Computed values

CuSnBi in F-43m by rSCAN -> calculated VBM–CBM gap 0.0 eV
RuAsP in Pmn21, +1% biaxial strain in the (001) plane by HSE -> calculated VBM–CBM gap 1.0 eV [expt.: unstrained RuAsP (phase not stated): optical gap 0.8 eV (298 K, approximate, sintered powder, diffuse reflectance)]
LuNbSi in P4/nmm by HSE -> calculated VBM–CBM gap 0.0 eV
Al4S4BrClI2 in P1 by r2SCAN+D3(BJ) -> calculated VBM–CBM gap 2.3 eV
CsB2NbO6 in R-3m by GW (G0W0@HSE06) -> calculated VBM–CBM gap 4.7 eV
RbAgSeTe2 in C2/c by HSE (remark: doubtful) -> calculated VBM–CBM gap 0.3 eV
AgGaSSe in C2/m by r²SCAN -> calculated VBM–CBM gap 0.0 eV [expt.: AgGaSSe (alloy, I-42d): band gap 2.33 eV (nanostructure, UV-vis absorption edge extrapolation)]
CdGaAsS in R3m, +1% biaxial strain in the (0001) plane by HSE12 -> calculated VBM–CBM gap 1.6 eV
CdSe in P42/mnm, +3.6% shear strain between [110] and [001] by HSE -> calculated VBM–CBM gap 1.6 eV [expt.: unstrained CdSe (P63mc): band gap 1.74 eV (300 K)]
L12 PdCu3 in Pm-3m, at 4.5 GPa by GGA-PBEsol -> calculated VBM–CBM gap 0.0 eV [expt.: PdCu3 (Fm-3m) at ambient pressure: band gap 0 eV (a metal, no gap)]
V3C in Cmcm by HSE12s -> calculated VBM–CBM gap 0.0 eV
CoCuAl2 in Cmme, on the lattice of IrCuAl2 by GGA-PBEsol -> calculated VBM–CBM gap 0.0 eV